According to SevenNet-0+D3(BJ) (machine-learned potential), lithium niobate-type MgTiO3 has a single-crystal elastic constant C44 of 64.09 GPa, a VRH Poisson's ratio of 0.310, a polycrystalline longitudinal sound velocity of 8.157 km/s, a transverse wave speed c_T in a polycrystalline solid of 4.283 km/s and a θ_D^el of 655.7 K. In the lab, MgTiO3 (R-3) shows a Debye temperature of 687 K (from elastic constants, from the density and sound velocities measured by Liebermann). In the lab, MgTiO3 (ilmenite structure, R-3) shows a longitudinal speed of sound of 8.38 km/s (polycrystal) and a transverse speed of sound of 4.49 km/s (polycrystal).
At the DFT (PBEsol) level, Mn2PtPd (Pmmm, orthorhombic) shows a cell length a of 2.756 Å, a length of lattice vector b of 3.661 Å, a lattice constant c of 5.516 Å, a ρ of 12.28 g/cm^3, an average nearest-neighbor distance ⟨d_NN⟩ of 2.672 Å and a minimum first-shell distance around Pt of 2.669 Å.
According to DFT (PBEsol), Pt3Pd3GeSi2 (Amm2, orthorhombic) (-1.2% equibiaxial strain in (001)) has a longest Pd bond length in the first coordination shell of 2.839 Å and a lattice strain perpendicular to the (001) planes of 2.214 %.
According to DFT (PBEsol), PbSi2CGe2 (P3m1, trigonal) (at the lattice parameters of SnSi2CGe2) has a density of states within about 0.2 eV of the Fermi energy of 0.276 states/eV per atom.
At the rev-vdW-DF2 level, Ni3GeO4 (Cm, monoclinic) shows a net magnetization of 0.47 μ_B/atom.
At the DFT (PBE) level, HfNb3O8 (Pmmm) (+1.6% biaxial strain in the (001) plane) shows a cell volume per atom of 12.6 Å³/atom.
At the PET-MAD-S 1.6 (machine-learned potential) level, ZrVSi2 (Immm) shows a formation energy of -0.32 eV atom⁻¹.
At the DFT (PBE) level, Sr4As2O (I4/mmm, tetragonal) shows a calculated energy band gap of 1.21 eV.
According to HSE06@PBE, ordered SnS0.75Se0.25 (Imm2, orthorhombic) (-3% [100] uniaxial strain) (remark: doubtful: the step to a band edge, which was taken from another method's bands, may not hold here) has a calculated minimum vertical band gap of 0.674 eV. When SnS0.75Se0.25 (alloy, orthorhombic, Pnma) is measured, the smallest direct gap is 1.2 eV (film, UV-Vis transmission).
At the rev-vdW-DF2 level, MoSeTe (Imm2, orthorhombic) (ordered Imm2 structure with 65% unlike-atom pairs) shows a cell volume per atom of 23.0 Å³/atom.
At the DFT-LDA level, TiSiO4 (Cmmm, orthorhombic) shows a formation energy of -3.26 eV atom⁻¹.
According to MACE-MPA-0 (machine-learned potential), LiCdPtSn (F-43m, cubic) has a formation energy of -0.47 eV atom⁻¹.
According to PET-MAD-S 1.6 (machine-learned potential), CuInO2 (P63/mmc) (on the lattice of CuScO2) has a bulk modulus K of 186 GPa.
At the GLLB-SC level, Ta2O5 (Pmm2, orthorhombic) (+3.6% equibiaxial strain in (001)) shows a calculated energy band gap of 4.02 eV. Measurements on unstrained Ta2O5 (phase not stated) find a band gap of 3.9 eV.
According to DFT-LDA, KLaInTaO6 (P4mm, tetragonal) (remark: doubtful: it includes the strain energy of another functional's geometry) has a formation energy of -2.87 eV atom⁻¹.
At the DFT (PBEsol) level, ordered CoNiSi0.5Ge0.5 (Pm, monoclinic) shows a density of states within about 0.4 eV of the Fermi energy of 0.749 states/eV per atom.